Computed values

crystal	symmetry	case	method	remark	result	experimental value
SbAsP6	Pm, #6	-	HSE06+D3(BJ)	-	density of states within about 0.4 eV of the Fermi level 0.137 states/eV per atom	-
Mg3Sc12Zr	P4/mmm, #123	Sc-site Cd (Cd_Sc) (site 2 of 5), 1/24 substitution	PBEsol	-	density of states within about 0.4 eV of the Fermi level 1.614 states/eV per atom	-
TiVSi	P4/nmm, #129	-	r2SCAN	-	lattice constant a 3.530 Å; lattice constant c 6.940 Å; density 4.873 g/cm³; mean distance to the nearest neighbour 2.540 Å; mean distance from Ti to its 5 nearest neighbours 2.595 Å	-
UBiTe	P4/nmm, #129	(100) surface plane, 4.3 Å thick	PBEsol	-	net magnetic moment 0.98 μB per atom	-
Ba2PtSi	Amm2	(010) surface, 7.5 Å film	r2SCAN	-	surface energy 0.76 J/m²	-
Au4Cu2Zn3	C2/m, #12	(010) surface plane, 3.8 Å thick	r2SCAN	-	mean distance to the nearest neighbour 2.539 Å; distance between the film's outermost nuclei 2.966 Å; shortest distance between two atoms 2.432 Å	-
Ba4TeI4	C2/m, #12	(010) surface plane, 9.7 Å thick	HSEsol	-	calculated band gap 0.00 eV	-
Mg3Y2Au4	P-3m1	-	HSE06	-	density of states within about 0.2 eV of the Fermi level 0.474 states/eV per atom	-
SrPbSe2	P4/mmm	(110) surface, 12.3 Å film	HISS+SOC	-	ionization potential 4.59 eV	-
HfVO4	C2/m, #12	-	r2SCAN+rVV10	doubtful	hole mass (harmonic mean over directions) 4.050 m_e	-
MnRu2Sn	Fm-3m	(110) surface, 4.3 Å film	r2SCAN	not the ground state; doubtful	surface energy 1.77 J/m²	-
Rb2Cs2Au8AsP3	C222, #21	-	r2SCAN	-	median energy of the optical transitions 2.928 eV; energy of mixing from RbCsAu4P2 and RbCsAu4As2 in the I-4m2 structure 1.060 meV/atom	-
MnRhP	Pnma, #62	(001) surface plane, 3.5 Å thick	HSE06	-	net magnetic moment 1.52 μB per atom	-
In4P3As	Pmm2	Ge substituting for As, 1 in 4	r2SCAN+SOC	-	substitution energy 1.59 eV	-
Zr2TiSi2	P4/mbm, #127	Ti-site Sc (Sc_Ti), 1/6 substitution	r2SCAN	-	density of states within about 0.4 eV of the Fermi level 0.803 states/eV per atom	-
NiSi2P3	Imm2, #44	(100) surface plane, 3.5 Å thick	WC	-	surface energy 0.92 J/m²	-
Zr5Sb3S	P6_3/mcm, #193	Sb-site Pb (Pb_Sb), 1/12 substitution	HSE06	-	density of states within about 0.4 eV of the Fermi level 0.447 states/eV per atom	-
FeB (iron monoboride)	Cmcm, #63	-	HSE06	-	density of states within about 0.4 eV of the Fermi level 0.294 states/eV per atom; spin polarisation near the Fermi level -9.50 %; largest spin moment on one atom 2.884 μB	FeB (Pnma): ordered moment 1.1 μB (for Fe, 4 K, magnetisation)
BiSb3SeTe5	-	atomically thin sheet	revTPSS	doubtful	electron affinity 4.33 eV	-
La4RuZn2	C2/m, #12	Ru-site Ni (Ni_Ru), 1/4 substitution	PBEsol	-	substitution energy 0.28 eV	-
In6GaP3As4	R3m, #160	As-site Si (Si_As) (site 4 of 4), 1/16 substitution	LDA	doubtful: the moment doesn't fit the electron count, so bands are partly filled on this k-mesh	calculated gap between filled and empty levels 0.000 eV	-
In6AlP4As3	Cm	-	SCAN0	-	calculated widest gap near the Fermi level 1.800 eV; calculated gap between filled and empty levels 1.800 eV	-
ordered In1.5Al0.5O3	P-6m2, #187	(11-20) surface plane, 5.1 Å thick	r2SCAN	-	surface energy 1.28 J/m²	-
Cd3Hg2SeTe4	Imm2, #44	-	PBEsol+D3(BJ)	doubtful: it includes the strain energy of another functional's geometry	formation energy -0.16 eV per atom	-